Calculated properties

1. Sn3S2Se4 (C2/m): PBE+D3(BJ) lattice constant a 6.550 Å, lattice constant b 11.34 Å, lattice constant c 5.962 Å, density 5.518 g/cm³, mean distance to the nearest neighbour 2.649 Å, β of the conventional cell 90.25 °
2. LaScTa2O8 (I-4): GGA-PBE volume 12.8 Å³ per atom
3. InGaAl2O6 (R3), +3% uniaxial strain along [11-20]: GGA-PBE lattice constant c 13.42 Å, density 5.474 g/cm³, mean distance to the nearest neighbour 1.930 Å, shortest distance from Ga to its first shell of neighbours 1.968 Å, longest distance from Ga to its first shell of neighbours 2.133 Å, mean transverse strain -0.786 %
4. KNiF4 (C2/m): r2SCAN meta-GGA largest spin moment on one atom 0.970 μB
5. zinc-blende CdS (F-43m), -1.5% biaxial strain in the (110) plane: PET-OMAD-S (machine-learned potential) energy relative to the unstrained cell 2.856 meV/atom, mean in-plane stress, positive in tension -1.242 GPa
6. AsSbO4 (Pnna): GGA-PBEsol (remark: doubtful: it includes the strain energy of another functional's geometry) energy of formation -1.34 eV per atom
7. tantalum niobium arsenide (TaNbAs2) (R-3m): optB86b-vdW (remark: doubtful: it includes the strain energy of another functional's geometry) energy of formation -0.10 eV per atom
8. TiSi2O6 (C2), +1.5% biaxial strain in (001), no Poisson relaxation: MACE-MPA-0+D3(BJ) (machine-learned potential) energy relative to the unstrained cell 1.554 meV/atom, mean in-plane stress, positive in tension 1.127 GPa
9. vanadium niobium oxide (VNbO4) (Cmmm): GGA-PBE (remark: doubtful: it includes the strain energy of another functional's geometry) energy relative to the Pc structure 20.66 meV/atom
10. rock-salt TaC (Fm-3m): GGA-PBEsol density of states within about 0.2 eV of the Fermi level 0.311 states/eV per atom, mean Fermi velocity 9.656 10⁵ m/s, shear modulus (Hill average) 232.3 GPa, Young's modulus (Hill average) 569.3 GPa, elastic constant C11 783.2 GPa, elastic constant C12 127.2 GPa [experimental value: shear modulus 216 GPa (room-temperature experiment of Brown et al. 1966), Young's modulus 560 GPa, C11 595 GPa (B1, single crystal, ultrasonics), C12 150 GPa (B1, single crystal, neutron data)]
11. Li8HfO6 (R-3), -1.2% biaxial strain in the (11-20) plane: PBE0@PBE theoretical smallest direct gap 8.272 eV
12. SnPb4SeTe4 (R3m): PET-OMAD-S (machine-learned potential) bulk modulus 41 GPa
13. Ba3Fe2Ge4O14 (C2): PBE+U volume 14.8 Å³ per atom
14. cadmium cobalt bromide (CdCoBr4), nanosheet: HSE06 hybrid DFT net moment 0.50 μB per atom
15. vacancy-ordered double perovskite Cs2PtCl6 (Fm-3m), -1.5% biaxial strain in the (001) plane: GLLB-SC theoretical band gap 3.47 eV [experimental value: unstrained Cs2PtCl6 (Fm-3m): optical gap 2.16 eV (powder)]
16. scandium lead tin oxide (Sc2PbSnO6) (R3): GGA-PBEsol lowest optical phonon at the zone centre (negative if imaginary) 82.37 cm⁻¹